Crystal & Space group & System & Method & Remark & Result & expt. \\
\hline
Ta-Mn compound Ta2Mn & I4/mmm & - & HSE & - & ΔE_f 0.25 eV atom⁻¹ & - \\
nickel cobalt germanide NiCo5Ge3 & P63/mcm & at 4 GPa & GGA-PBEsol & - & electronic DOS in a window of about ±0.4 eV centered on the Fermi energy 1.054 states/eV per atom; spin polarization near E_F -14.91 %; maximum site-projected spin moment 0.451 μB & - \\
CsRbV2N4 & F-43m & -2.4% biaxial strain in the (001) plane & HSE & - & calculated band-gap energy 1.25 eV & - \\
calcium nickel nitride Ca2NiN2 & C2/m & - & r²SCAN & - & lattice constant a 10.71 Å; lattice parameter b 4.916 Å; lattice constant c 6.788 Å; crystal density 3.687 g/cm^3; average nearest-neighbor distance 2.043 Å; lattice angle β of the conventional cell 122.7 ° & - \\
Cu2InGaO4 & R-3m & - & CAM-B3LYP & - & calculated smallest direct gap 6.188 eV & - \\
Sc6As3Sb2Bi & C2/m & - & BEEF-vdW & - & electronic DOS in a window of about ±0.4 eV centered on the Fermi energy 0.224 states/eV per atom & - \\
C18H10Cl2O2S2 & P21/c & - & HSE06+D3(BJ) & - & cell volume per atom 11.2 Å^3/atom & volume = 11.04 Å³/atom (130 K, diffraction) \\
Ti2NbAl5 & I4/mmm & - & optB88-vdW & - & ΔE_f -0.39 eV atom⁻¹ & - \\
tungsten ruthenium silicide WRu6Si5 & Cmmm & - & r2SCAN+SOC & - & ΔE_f -0.41 eV atom⁻¹ & - \\
Ba-Au-Ag compound BaAuAg & C2/m & - & GGA-PBEsol & doubtful & crystal density 8.909 g/cm^3 & - \\
yttrium cobalt platinum silicide Y2CoPt3Si4 & P-4m2 & - & PBEsol+DMFT & - & largest screened d-shell local moment in the paramagnetic phase 0.546 μB; largest instantaneous d-electron local moment 1.469 μB; m*/m_band 1.589 & - \\
Hg2CrAl3O8 & R-3m & - & r²SCAN & - & maximum site-projected spin moment 2.917 μB & - \\
C32H34N2O2S2 & P-1 & at 4.5 GPa & rVV10 & doubtful: the cell isn't fully relaxed & m_e* 1.59 m_e & - \\
W2VSe4Te2 & P3m1 & -1% biaxial strain in the (0001) plane & rVV10 & doubtful & spin polarization near E_F -31.86 % & - \\
Hf2RuPdP2 & P-4m2 & - & RPA@r2SCAN & - & ΔE_f -0.77 eV atom⁻¹ & - \\
Ga8NAs4Sb3 & R3m & - & PET-OMat-S (machine-learned potential) & without LO-TO splitting & highest phonon wavenumber at q = 0 (without LO–TO splitting) 540 cm⁻¹ & - \\
magnesium gallium telluride MgGa2Te4 & I422 & - & SevenNet-l3i5 (machine-learned potential) & - & cell volume per atom 30.0 Å^3/atom & - \\
Mg2CdHgTe4 & I-4 & +3% biaxial strain in the (001) plane, other dimensions held & GGA-PBEsol & - & m_e* 0.09 m_e & - \\
Y-Co-Au compound Y5CoAu4 & P4/mmm & - & HSE & doubtful: it includes the strain energy of another functional's geometry & ΔE_f -0.79 eV atom⁻¹ & - \\
PtCo2Ni9 & P4/mmm & at 4 GPa & GGA-PBEsol & - & electronic DOS in a window of about ±0.4 eV centered on the Fermi energy 1.364 states/eV per atom; spin polarization near E_F -63.56 %; Hill shear modulus 113.4 GPa; isotropic Young's modulus in the Voigt–Reuss–Hill (VRH) scheme 296.3 GPa; elastic constant C11 348.4 GPa; elastic constant C12 206.4 GPa & - \\
barium cobalt silicide BaCo2Si & P63/mmc & -1.2% biaxial strain in the (0001) plane & HSE12 & - & electronic DOS in a window of about ±0.2 eV centered on the Fermi energy 0.248 states/eV per atom; spin polarization near E_F -10.74 %; maximum site-projected spin moment 1.969 μB & - \\
barium iridium oxide Ba2IrO4 & I4/mmm & +1% biaxial strain in the (001) plane & rev-vdW-DF2 & - & cell volume per atom 15.9 Å^3/atom & - \\
C2Cl3N & P21/c & at 1.5 GPa & HISS+SOC & - & calculated band-gap energy 6.55 eV & - \\
Ru-Ag-Cu compound RuAg4Cu5 & P3m1 & - & r²SCAN & doubtful & cell volume per atom 14.2 Å^3/atom & - \\